First-principles data

r²SCAN run on RbAlP in C2/m finished: energy of formation = -0.58 eV per atom
MS0 run on Nb2Rh2AlSb (niobium rhodium aluminum antimonide) in I-42d finished: energy of formation = -0.65 eV per atom
GGA-PBEsol run on Fe2AlB2 (iron aluminum boride) in Cmmm, +1.6% biaxial strain in the (001) plane finished: volume = 9.1 Å³ per atom [experiment: unstrained Fe2AlB2 (Cmmm): volume = 9.28 Å³/atom (diffraction)]
GGA-PBEsol run on RuCo5Cu2 in P-6m2, +3.38% shear strain between [11-20] and [0001] finished: mean distance to the nearest neighbour = 2.435 Å, shortest distance from Co to its first shell of neighbours = 2.390 Å, longest distance from Co to its first shell of neighbours = 2.582 Å
HSEsol run on Zr4CrC2N3 in I4mm (remark: not the ground state) finished: net moment = 0.28 μB per atom
SCAN+rVV10 run on Cs3ReH6 (cesium rhenium hydride) in Fm-3m finished: energy of formation = -0.11 eV per atom
PET-OMat-S (machine-learned potential) run on Lu3InN2 in P63/mmc finished: energy of formation = -1.41 eV per atom
r²SCAN run on Mg3S2Se in P-4m2 (remark: doubtful) finished: hole mass (harmonic mean over directions) = 1.157 m_e